We ran HSE06 on Ca6SiGeO2 [Fm-3m] (remark: doubtful: the cell and its end members may not have kept one structure) and found that its energy of mixing from Ca3GeO and Ca3SiO in the Pm-3m structure is 0.075 meV/atom.
We ran r2SCAN+rVV10 on MgZn2F6 [P-31m] and found that its formation energy is -3.01 eV per atom.
In experiments on unstrained Co2C (Pnnm), the volume is 9.38 Å³/atom (diffraction). When Co2C [Pnnm] (biaxial ε∥ = -0.75%, (001) plane) is calculated with PBEsol, the volume is 8.7 Å³ per atom.
When ZrIn2Ga [I4/mmm] is calculated with PET-OMat-S (machine-learned potential), the formation energy is -0.31 eV per atom.
When MgAgO2 [Cmmm] is calculated with SG4, the density of states within about 0.2 eV of the Fermi level is 0.252 states/eV per atom.
We ran r2SCAN on Zn6SeO5 [P31m] and found that its mean lattice thermal conductivity at 300 K is 11.97 W/(m K), its lattice thermal conductivity across the c axis at 300 K is 11.64 W/(m K), its lattice thermal conductivity along the c axis at 300 K is 12.63 W/(m K) and its mean lattice thermal conductivity at 300 K with a single isotope of each element is 12.46 W/(m K).
We ran r2SCAN on ScHfO [P4/nmm] and found that its resistivity from phonons at 300 K (in the basal plane) is 82.14 μΩ cm, its resistivity from phonons at 300 K (along c) is 80.50 μΩ cm, its electron-phonon coupling constant λ is 1.025 and its electrons' mean free path at 300 K is 2.148 nm.
When MgCdZn4Te6 [P3m1] is calculated with r2SCAN (remark: without LO-TO splitting), the highest zone-center phonon is 285 cm⁻¹.